Computed values

When tetragonal GaAl4P5 [I-4] (lattice parameters set to GaAl4As5 values) is calculated with DFT-PBEsol, the calculated smallest direct gap is 1.961 eV.

We ran GW (G0W0 from PBEsol) on orthorhombic RbSe [Immm] and found that its calculated smallest direct gap is 3.390 eV.

We ran DFT-HSE06 on monoclinic CsK3Au2P2 [Pm] and found that its calculated smallest direct gap is 1.462 eV.

When trigonal CsMgBiBr6 [P312] is calculated with DFT (LDA), the calculated smallest direct gap is 3.464 eV.

We ran r2SCANh on B3 aluminum monophosphide and found that its calculated smallest direct gap is 4.445 eV. Experimentally, AlP (F-43m) has a smallest direct gap of 3.6 eV (298 K, at zone centre).

We ran rev-vdW-DF2 on tetragonal B2AsN [P-4m2] (remark: doubtful: the gap is so narrow that the bands may be crossed or inverted) and found that its calculated smallest direct gap is 0.021 eV.

We ran DFT-HSE06 on InGaAlN3 [P3m1] (-1% uniaxial strain along [0001]) and found that its calculated smallest direct gap is 2.025 eV.

We ran HISS on Al6P2As3Sb [Pmm2] and found that its calculated smallest direct gap is 1.526 eV.

When tetragonal Ag2InAlSe4 [I-4] is calculated with HISS, the calculated smallest direct gap is 2.005 eV.

When monoclinic Sr2P2O7 (distrontium diphosphate) [C2/m] (strained +2.25% in shear between [001] and [010]) is calculated with DFT-r2SCAN, the calculated smallest direct gap is 5.820 eV.

When monoclinic MgCd2PClI2 [Pm] (lattice parameters set to MgCd2AsClI2 values) is calculated with DD-r2SCANH, the calculated smallest direct gap is 3.226 eV.

When triclinic Sc4La3BiO12 [P1] (biaxially strained by +2% in the (001) plane) is calculated with DFT-HSE06, the calculated smallest direct gap is 4.739 eV.

When trigonal TiPt3S8 [P-3m1] is calculated with HSEsol, the calculated smallest direct gap is 0.789 eV.

We ran DFT-HSE06 on monoclinic Al4SiGe3P4 [Cm] and found that its calculated smallest direct gap is 1.435 eV.

When Sc4InAl3N8 [R3m] is calculated with DD-r2SCANH, the calculated smallest direct gap is 2.389 eV.

We ran HISS on monoclinic SrOBr [C2/m] (external pressure of 3 GPa) and found that its calculated smallest direct gap is 5.529 eV.

When CsLi2F3 [Immm] (on the lattice of RbLi2F3) is calculated with DFT-HSE06, the calculated smallest direct gap is 9.594 eV.

When tetragonal ScGaAlN3 [I4mm] (external pressure of 16 GPa) is calculated with DD-RSH-CAM, the calculated smallest direct gap is 2.043 eV.

We ran DFT-HSE06 on Cd2HgS2Te [P3m1] and found that its calculated smallest direct gap is 0.203 eV, its shear modulus (Hill average) is 16.79 GPa, its Young's modulus (Hill average) is 45.31 GPa, its elastic constant C11 is 77.04 GPa, its elastic constant C12 is 37.25 GPa and its elastic constant C13 is 34.03 GPa.

When trigonal CsHgInBr6 [P312] is calculated with HSE12, the calculated smallest direct gap is 3.751 eV.

We ran DFT-HSE06 on AuBSe2 [I-42d] and found that its calculated smallest direct gap is 1.584 eV.

We ran DFT-HSE06 on trigonal In4Al2AsSb5 [P3m1] and found that its calculated smallest direct gap is 0.296 eV.

We ran M08-HX on orthorhombic Ga3AlP3Sb [Amm2] and found that its calculated smallest direct gap is 3.140 eV.

We ran DFT-r2SCAN on trigonal AlGeO3 [P-31m] and found that its calculated smallest direct gap is 4.030 eV.

When monoclinic KAgO2 [C2/c] is calculated with TASK, the calculated smallest direct gap is 1.906 eV.

We ran DD-r2SCANH+SOC on tetragonal LaSb2O4I [P4/mmm] and found that its calculated smallest direct gap is 1.722 eV.

When r-boron nitride [R3m] (uniaxially strained by +2% along [11-20], zero transverse strain) is calculated with DFT-HSE06, the calculated smallest direct gap is 6.056 eV. Experiment gives BN (hexagonal (h-BN), P63/mmc) a smallest direct gap of 6.45 eV (film, doped, 300 K, photocurrent excitation spectroscopy).

When Sr2CdBi2 [Cmc21] is calculated with rev-vdW-DF2 (remark: doubtful: the gap is so narrow that the bands may be crossed or inverted), the calculated smallest direct gap is 0.075 eV.

When tetragonal Ba2InO3Br [P4/nmm] (+2% biaxial strain in (001), no Poisson relaxation) is calculated with evGW@r2SCAN, the calculated smallest direct gap is 4.095 eV.

When tetragonal Mg4S2SeTe [I-42m] is calculated with DFT-HSE06, the calculated smallest direct gap is 3.181 eV.

When monoclinic Ag2ZnSnS3Se [Cm] is calculated with DFT-HSE06, the calculated smallest direct gap is 1.165 eV and the hole mass (harmonic mean over directions) is 0.382 m_e.

We ran DFT (LDA) on InGaB2N4 [R3m] and found that its calculated smallest direct gap is 0.708 eV.